Computed values

MgZnSe$_2$ (11-20) (P3m1, trigonal), film thickness 10.4 Å by revPBE+D3 => IP 5.86 eV
chalcopyrite silver indium selenide (110) (I-42d, tetragonal), film thickness 10.9 Å by DFT (LDA) => γ$_{surf}$ 0.45 J/m^2
W$_2$MoS$_5$Se, neutral W monovacancy (next to 5 S and 1 Se) in a sheet, 27-atom supercell, referenced to the pure elements by DFT-PBE => formation enthalpy 6.38 eV
TiO2 (P42/nmc) by PBE+U => calculated band gap 2.79 eV; vs experiment: TiO2 (anatase, I41/amd): band gap = 3.21 eV (powder, UV-vis diffuse reflectance)
MgCdZn$_2$O$_4$ (P3m1, trigonal), neutral Cd interstitial, 32 atoms/cell by DFT-PBEsol => max. displacement of host atoms 1.057 Å
Ti$_4$GeSi$_7$ (C2, monoclinic), substitutional Al impurity at the Si site (site 5 of 5), x_Al = 7.14% by DFT-PBEsol => density of electronic states g(E) within roughly 0.4 eV on either side of the Fermi level 0.407 states/eV per atom
La3YO6 (P3m1), (11-20) surface, 7.7 Å film by DFT-PBEsol => IP 4.13 eV
SiC$_3$ (P-4m2, tetragonal) by DFT (LDA) => bulk modulus B 295 GPa